When Cu3 Pt1 (C2/m) is calculated with r2SCAN meta-GGA, the average volume per atom is 12.6 A^3/atom.
Experimentally, AlN (P63mc) has a volume of 10.43 Å³/atom (diffraction). When cubic AlN (F-43m) is calculated with AM05, the average volume per atom is 10.5 A^3/atom.